| formula | space group | case | expt. | theory | remark | static dielectric constant |
|---|---|---|---|---|---|---|
| ordered Al₀.₇₅In₀.₂₅N | Pm-3m, cubic | under 3 GPa pressure | - | LDA | - | 37.2 |
| β-lithium nitride | - | (10-10)-plane biaxial strain: +2.25%, cell clamped out of plane | unstrained Li3N (P6/mmm): static permittivity = 10.5 (in the basal plane, infrared reflectivity) | LDA | - | 13.4 |
| ordered Sn₀.₂₅Si₀.₇₅C | P-43m, cubic | - | - | PBEsol | - | 11.7 |
| γ-lithium aluminate | - | +0.8% (001) biaxial strain | - | PBEsol | - | 6.2 |
| orthorhombic perovskite barium titanate | - | -1.6% (001) biaxial strain | unstrained BaTiO3 (orthorhombic perovskite, Amm2): static permittivity = 800 (213 to 268 K, approximate, below 100 MHz) | PBEsol | - | 68.0 |
| CsBa₂AsBr₂ | P-6m2, hexagonal | (0001)-plane biaxial strain: +1.5%, cell clamped out of plane | - | PBE | doubtful | 13.8 |
| InAl₂PAs₂ | Imm2, orthorhombic | - | - | PBE | doubtful | 12.8 |
| ferroelectric lithium tantalate | - | -2.4% (0001) biaxial strain | unstrained LiTaO3 (R3c): static permittivity = 41 | PBE | - | 36.6 |
| Ca₃CdO₄ | Cmmm, orthorhombic | -0.5% uniaxial strain parallel to [100] | - | PBEsol | - | 15.7 |
| β-Ge3N4 | P63/m | +1.6% uniaxial strain along [0001], other dimensions held | Ge3N4 (phase not stated): static permittivity = 6.5 (film) | PBE | - | 10.4 |
| SnWO5 | Pmc21 | +2% uniaxial strain along [001], other dimensions held | - | PBEsol | - | 8.5 |
| ordered Sc₀.₅In₀.₅N | R-3m, rhombohedral | -4.5% uniaxial strain parallel to [0001] | - | PBEsol | - | 39.5 |